DFT-PBE gives ordered Al0.25In0.75N (Pm-3m) a mass density of 7.343 g/cc, a mean NN distance of 2.295 Å, a lattice parameter a of 4.589 Å, an average distance between Al and its 6 nearest neighbours of 2.295 Å and an average distance between In and its 6 nearest neighbours of 2.295 Å.

DFT-r2SCAN predicts that a neutral N self-interstitial (N_i) in Al5 As3 Ga1 N3 (P3m1) (48-atom cell) has a largest displacement of a host atom of 0.335 Å.

PET-OMAD-S (machine-learned potential) gives ordered AlAs0.25Sb0.75 (R3m) a bulk modulus K of 54 GPa.

DFT-PBEsol gives Ag3 Li3 Sn2 (Pmm2) a mean density of states in a window of roughly ±0.4 eV centred on EF of 0.271 states/eV per atom.

DFT-r2SCAN gives Ge2SSe (P21/m) (remark: doubtful: it includes the strain energy of another functional's geometry) a formation enthalpy of -0.2 eV atom⁻¹.

r2SCAN+D3(BJ) predicts that a two-dimensional structure of Br2 Nb1 S2 (P-1) (2 layers) has a theoretical minimum vertical band gap of 1.834 eV.

DFT-PBEsol gives the ordered Hf0.5Zr0.5C (110) surface (P4/mmm) (9.3 Å film) an electron work function of 4.1 eV.

PW91 gives Au1 Zn1 (P6_3/mmc) a mean density of states in a window of roughly ±0.2 eV centred on EF of 0.255 states/eV per atom and a ⟨vF⟩ of 10.79 10⁵ m/s.

DFT (LDA) gives Bi on the Ti site (Bi_Ti) (site 1 of 2) in ordered Zr0.2Ti0.8N (Immm) (25% Bi) a mean density of states in a window of roughly ±0.4 eV centred on EF of 0.389 states/eV per atom.

MS2 gives Ag2 Sr1 (Imma) a mean density of states in a window of roughly ±0.4 eV centred on EF of 0.383 states/eV per atom.

DFT-PBE gives P on the S site (P_S) (site 3 of 3) in ordered WS1.5Te0.5 (P3m1) (1 in 12) a theoretical energy gap between occupied and unoccupied states of 0.000 eV.

Experimentally, BaS (cubic, Fm-3m) has an ionisation energy of 4.9 eV (298 K, photoelectric threshold). PBE+D3(BJ) predicts that the (001) surface of rock-salt BaS (Fm-3m) (9.6 Å film) has a VBM depth below vacuum of 4.2 eV.

DFT (LDA) gives a neutral vacant N site (Vac_N) (next to 2 Al and 2 B) in Al1 B1 N2 (Pmc2_1) (64-atom cell) a net spin magnetic moment per cell of 1 Bohr magnetons and a maximum site-projected spin moment of 0.165 Bohr magnetons.

DFT-PBEsol predicts that the Li2 Sn5 (100) surface (P4/mbm) (15.3 Å film) has a surface energy γ of 0.6 J/m2.

HSE06@PBE predicts that the F1 N1 Sr1 Zn1 (100) surface (P4/nmm) (3.7 Å film) has a theoretical minimum vertical band gap of 1.995 eV.

PBE+D3(BJ) predicts that ordered W0.5Mo0.5Te0.25S0.75Se (Pm) has a formation enthalpy of -0.7 eV atom⁻¹.

DFT-PBE predicts that a neutral vacant Zr site (Vac_Zr) in ordered Zr0.5Ti0.5O2 (Pnc2) (24-atom cell, from the pure elements) has an E_f of 16.0 eV.

In experiments on FeNi2 (alloy, Fm-3m), the saturation moment per atom is 1.444 μB (2 K, SQUID). AM05 gives FeNi2 (I4/mmm) a magnetic moment of 1.3 μ_B/atom.

PBE+D3 gives C substituting for N (site 1 of 6) in InGa5N6 (Cm) (1 in 18) a theoretical width of the largest electronic gap close to EF of 0.409 eV and a theoretical energy gap between occupied and unoccupied states of 0.172 eV.

DFT-PBEsol gives the Cu1 Na1 Se1 (100) surface (P4/nmm) (4.0 Å film) a VBM depth below vacuum of 2.7 eV.

DFT-PBE gives TaNbMoWSe8 (Pmm2) a mean density of states in a window of roughly ±0.4 eV centred on EF of 0.377 states/eV per atom.

SevenNet-0 (machine-learned potential) gives a neutral vacant Zr site (Vac_Zr) in Si2 Zr1 (Cmcm) (54-atom cell, Si-rich) an E_f of 1.7 eV.

PW91 predicts that the Ag1 Li2 P1 (0001) surface (P6_3/mmc) (7.7 Å film) (remark: doubtful: the gap is so narrow that the bands may be crossed or inverted) has a theoretical bandgap of 0.1 eV.

DFT-PBEsol predicts that Sn substituting for Al (next to 11 Al, 2 Cu and 2 Ir) in IrPtCu2Al8 (C222) (1 in 24) (remark: doubtful: it includes the strain energy of another functional's geometry) has a substitution energy E_sub of 0.8 eV.

DFT-r2SCAN predicts that the Pa1 Sb2 (100) surface (P4/nmm) (4.3 Å film) has a mean NN distance of 3.045 Å, a height difference between the highest and lowest nuclei in the film of 3.328 Å and a shortest interatomic distance of 2.992 Å.

LAK predicts that Hf1 O8 Si2 Th1 (I-4m2) has a directionally averaged hole effective mass (harmonic mean) of 1.269 m_e.

DFT-PBEsol gives As on the O site (As_O) (site 3 of 5) in O2 Si1 (C2) (1 in 16) (remark: doubtful) a substitution energy E_sub of 6.1 eV.

DFT-PBE gives Fe6 Mn1 (C2/m) a magnetic moment of 2.0 μ_B/atom.

DFT-r2SCAN gives I on the Te site (I_Te) in Cd3 S2 Te1 (Cm) (1 in 6) a substitution energy E_sub of 0.9 eV.

DFT (LDA) predicts that the As1 Fe2 S2 Sb1 (010) surface (Pc) (11.6 Å film) (remark: doubtful) has an E_vac − E_CBM of 4.7 eV.

rev-vdW-DF2 gives a two-dimensional structure of ordered Hf0.5Zr0.5NCl (C2/m) (1 layer) a VBM depth below vacuum of 6.9 eV.

r2SCAN+SOC gives Lu on the Th site (Lu_Th) in B4 Th1 Ti1 (Cmmm) (1 in 4) a mean density of states in a window of roughly ±0.4 eV centred on EF of 0.330 states/eV per atom.